Computed values

According to hybrid DFT (HSE06), C2 Hf4 S1 Si1 (P$\bar{6}$m2, hexagonal) has a calculated energy band gap of 0.00 eV.
At the DFT (LDA) level, MgHfPtZn (F-43m) shows a compression modulus of 158 GPa.
At the DFT (r2SCAN) level, Ba2 Ca1 O6 Se1 (Fm$\bar{3}$m, cubic) shows a polycrystalline Poisson's ratio ν (Hill average) of 0.248, an aggregate compressional wave velocity V$_{P}$ of 6.198 km/s, a transverse elastic wave velocity in the polycrystal of 3.586 km/s and a Debye temperature from elastic constants of 493.4 K.
According to MS1, Ir1 Na1 Te2 (P6$_{3}$/mmc, hexagonal) (+0.75% biaxial strain in the (0001) plane) has a mean atomic volume of 26.0 Å3/atom.
According to DFT (LDA), Ba2SrSnO (P4/mmm) has a Debye temperature from elastic constants of 250.9 K.
At the DFT-PBEsol level, Ca1 Pt2 Ti1 Zr1 (I$\bar{4}$m2, tetragonal) shows a formation energy per atom of -0.77 eV/atom.
According to N12, Ca1 Ge1 Rh3 Si1 (P$\bar{6}$m2, hexagonal) has a mean atomic volume of 16.4 Å3/atom.
At the PBEsol+U level, Hf1 Mn2 O6 (P$\bar{3}$1m, trigonal) (remark: not the ground state) shows a largest on-site spin moment of 3.012 μ_B.
At the hybrid DFT (HSE06) level, Au1 Cd1 Ni2 (P4/mmm, tetragonal) (+1% uniaxial strain along [100], other dimensions held) shows a lowest optical-branch frequency at the BZ center (negative for an imaginary mode) of 73.74 1/cm.
At the HISS level, As4 B1 Ga2 In1 (R3m, rhombohedral) (-1.6% biaxial strain in the (0001) plane) shows a strain energy E$_{s}$ of 6.114 meV/atom and an average in-plane stress (tensile positive) of -2.935 GPa.
At the hybrid DFT (HSE06) level, Ca2 N3 Ta1 (C2/c, monoclinic) shows a mean atomic volume of 15.3 Å3/atom.
According to SevenNet-l3i5 (machine-learned potential), Mn1 Si1 Y1 (P4/nmm, tetragonal) has a lowest optical-branch frequency at the BZ center (negative for an imaginary mode) of 126.2 1/cm.
At the DFT (r2SCAN) level, Ga2 Li1 Na1 S4 (I$\bar{4}$, tetragonal) (remark: doubtful: two programs disagree under PBEsol) shows a mean atomic volume of 21.6 Å3/atom.
At the HISS level, chalcopyrite CdGeP2 (I-42d) shows a mean atomic volume of 22.1 Å3/atom. Measurements on it find a volume of 22.15 Å³/atom (diffraction).
At the DFT (r2SCAN) level, As3 In7 P2 Sb2 (R3m, rhombohedral) (-2.25% uniaxial strain along [1-100]) shows a unit cell dimension a of 4.306 angstrom, a c-axis length of 75.38 angstrom, a ρ of 5.407 g/cm3, a nearest-neighbor distance averaged over all atoms of 2.628 angstrom, a minimum first-shell distance around P of 2.564 angstrom and a maximum distance from P to its first-shell neighbors of 2.630 angstrom.
At the vdW-DF3-opt1 level, δ-AuSn shows a mean atomic volume of 23.1 Å3/atom. When it is measured, the volume is 22.35 Å³/atom (diffraction).